yttrium indium oxide (space group Pnma), (010) in-plane biaxial strain of -1.6% / r2SCAN+D3(BJ) (remark: without LO-TO splitting) / highest-frequency Γ mode without LO–TO splitting: 666 1/cm [experiment: unstrained YInO3 (P63cm): highest zone-centre phonon 611 cm⁻¹ (powder, 295 K, Raman)]
Li₅Se (space group P6̄2m) / MACE-MPA-0 (machine-learned potential) (remark: without LO-TO splitting) / highest-frequency Γ mode without LO–TO splitting: 398 1/cm
VWSiN (space group Pmm2) / PET-MAD-S 1.6 (machine-learned potential) (remark: without LO-TO splitting) / highest-frequency Γ mode without LO–TO splitting: 623 1/cm
YSi₂NbO₈ (space group I4̄m2) / GGA-PBEsol (remark: without LO-TO splitting) / highest-frequency Γ mode without LO–TO splitting: 1045 1/cm
Hg₃Se₂Te (space group Imm2) / PET-MAD-S 1.6 (machine-learned potential) (remark: without LO-TO splitting) / highest-frequency Γ mode without LO–TO splitting: 167 1/cm
AlGa₃BP₅ (space group R3m), uniaxial [112̄0] strain of -2.25% / HSE (remark: without LO-TO splitting) / highest-frequency Γ mode without LO–TO splitting: 728 1/cm
AuRb₂Cl (space group Cmcm), uniaxial [010] strain of -2.4% / PET-OMAD-S (machine-learned potential) (remark: without LO-TO splitting) / highest-frequency Γ mode without LO–TO splitting: 161 1/cm
AcScTeO6 (space group P312) / r²SCAN (remark: without LO-TO splitting) / highest-frequency Γ mode without LO–TO splitting: 699 1/cm